{"compound": "InAuCuSb", "space_group": "P3m1", "system": "(11-20) surface, 8.6 Å film", "method": "DFT (PBEsol)", "density of states within about 0.2 eV of the Fermi level [states/eV per atom]": 0.541}
{"compound": "hexagonal KCo₂In₉", "space_group": "P6/mmm, hexagonal", "system": "neutral vacant In site (2-fold site), 24-atom supercell", "method": "DFT (PBE)", "density of states within about 0.4 eV of the Fermi level [states/eV per atom]": 0.566}
{"compound": "3R-MoS2", "space_group": "R3m", "system": "sheet, 3 layers", "method": "DFT-LDA", "hole mass (harmonic mean over directions) [m_e]": 0.719}
{"compound": "monoclinic Al₄SnO₈", "space_group": "C2/m, monoclinic", "system": "substitutional Pb on the Al site (6-fold site), 12.5% Pb substitution", "method": "DFT (PBEsol)", "lattice constant a [Å]": 12.04, "lattice constant b [Å]": 3.096, "lattice constant c [Å]": 9.516, "mean distance from the doped site to its 6 nearest neighbours [Å]": 2.277, "change in volume per atom [%]": 7.655}
{"compound": "ScNbB2", "space_group": "Pmn21", "system": "(100) surface, 6.3 Å film", "method": "DFT (PBE)", "work function [eV]": 3.51}
{"compound": "monoclinic SiO₂ (silica)", "space_group": "P2₁, monoclinic", "system": "(100) face, 4.4-Å-thick slab", "method": "HSE06@PBE", "calculated band gap [eV]": 7.41, "observed": "bulk SiO2 (quartz, P3121): band gap 9.0 eV (approximate)"}
{"compound": "In (indium)", "system": "slab cut parallel to the (110) plane, thickness of about 10 Å, with substitution of the outermost In by Li", "method": "DFT (PBE)", "density of states within about 0.2 eV of the Fermi level [states/eV per atom]": 0.416}
{"compound": "monoclinic AuAl(010)", "space_group": "P2₁/m, monoclinic", "system": "3.5-Å-thick slab", "method": "PET-OMAD-S (machine-learned potential)", "surface energy [J/m²]": 1.12}
{"compound": "orthorhombic PbCdTe₂(100)", "space_group": "Pmn2₁, orthorhombic", "system": "9.1-Å-thick slab", "method": "DFT (PBE)", "surface energy [J/m²]": 0.15}
{"compound": "orthorhombic TaGe₂ (tantalum digermanide)", "space_group": "Fddd, orthorhombic", "system": "(001) face, 6.7-Å-thick slab", "method": "DFT (PBEsol)", "mean distance to the nearest neighbour [Å]": 2.661, "distance between the film's outermost nuclei [Å]": 4.785, "shortest distance between two atoms [Å]": 2.568}
{"compound": "WCr2P3", "space_group": "P-6m2", "system": "neutral W-on-Cr antisite, 24-atom cell", "method": "DFT (r2SCAN)", "density of states within about 0.4 eV of the Fermi level [states/eV per atom]": 0.468}
{"compound": "alpha-vanadium pentoxide", "space_group": "Pmmn, orthorhombic", "method": "DFT (r2SCAN)", "calculated smallest direct gap [eV]": 2.321, "observed": "smallest direct gap 2.3 eV (powder, diffuse reflectance)"}
{"compound": "NaLiTaNbO6", "space_group": "R3", "method": "MACE-MPA-0 (machine-learned potential)", "elastic constant C44 [GPa]": 47.56, "highest zone-centre vibration of the computed cell [cm⁻¹]": 896.0, "energy of mixing from NaLiNb2O6 and NaLiTa2O6 in the R3 structure [meV/atom]": -0.749, "Poisson's ratio (Hill average)": 0.259, "longitudinal speed of sound in a polycrystal [km/s]": 5.560, "transverse speed of sound in a polycrystal [km/s]": 3.172}
{"compound": "rhombohedral GeSiC₂(11-20)", "space_group": "R3m, rhombohedral", "system": "9.5 Å thick hydrogen-passivated film", "method": "r2SCAN+D3(BJ)", "calculated smallest direct gap [eV]": 2.508}
{"compound": "Lu", "space_group": "P63/mmc", "system": "(11-20) surface, 8.8 Å film", "method": "DFT (PBE)", "surface energy [J/m²]": 1.13}
{"compound": "sinoite (disilicon dinitride oxide)", "method": "DFT (PBE)", "lattice constant a [Å]": 8.998, "lattice constant b [Å]": 5.560, "lattice constant c [Å]": 4.909, "observed": "a = 8.891, b = 5.478, c = 4.83 Å (diffraction, on the paper's own axes)"}
{"compound": "tetragonal BaRhAgAs₂(100)", "space_group": "I-4m2, tetragonal", "system": "8.9-Å-thick slab", "method": "DFT (PBE)", "work function [eV]": 3.86}
{"compound": "CuCr4FeS8", "space_group": "F-43m", "system": "P substituting for S (next to 3 Cr and 1 Cu), 12.5% P", "method": "DFT (r2SCAN)", "remark": "not the ground state", "density of states within about 0.4 eV of the Fermi level [states/eV per atom]": 0.370, "spin polarisation near the Fermi level [%]": -4.70, "net spin moment of the cell [μB]": 14.22, "largest spin moment on one atom [μB]": 3.277}
{"compound": "1T-nickel ditelluride(10-10)", "space_group": "P-3m1, trigonal", "system": "13.3-Å-thick slab", "method": "DFT-LDA", "work function [eV]": 4.94, "observed": "NiTe2 (P-3m1): work function 4.5 eV (single crystal, (0001) face, 300 K, low-energy cutoff in two-photon photoemission)"}
{"compound": "rhombohedral PbMgSeTe", "space_group": "R3m, rhombohedral", "method": "DFT (PBE)", "calculated smallest direct gap [eV]": 0.943}
{"compound": "monoclinic SnGe₃Si₂N₈", "space_group": "Pm, monoclinic", "system": "substitutional Al on the Ge site (site 3 of 3), 1 of 6 replaced", "method": "DFT (PBEsol)", "calculated widest gap near the Fermi level [eV]": 2.335, "calculated gap between filled and empty levels [eV]": 0.000}
{"compound": "NbW", "space_group": "Cmme", "system": "(010) surface, 4.6 Å film", "method": "DFT (PBEsol)", "density of states within about 0.2 eV of the Fermi level [states/eV per atom]": 1.198}
{"compound": "tetragonal LiFeP", "space_group": "P4/nmm, tetragonal", "method": "DFT (PBEsol)", "density of states within about 0.4 eV of the Fermi level [states/eV per atom]": 0.541}
{"compound": "L11 NiCu(11-20)", "system": "3.7-Å-thick slab", "method": "DFT (PBEsol)", "density of states within about 0.2 eV of the Fermi level [states/eV per atom]": 1.033, "spin polarisation near the Fermi level [%]": -48.12, "largest spin moment on one atom [μB]": 0.541}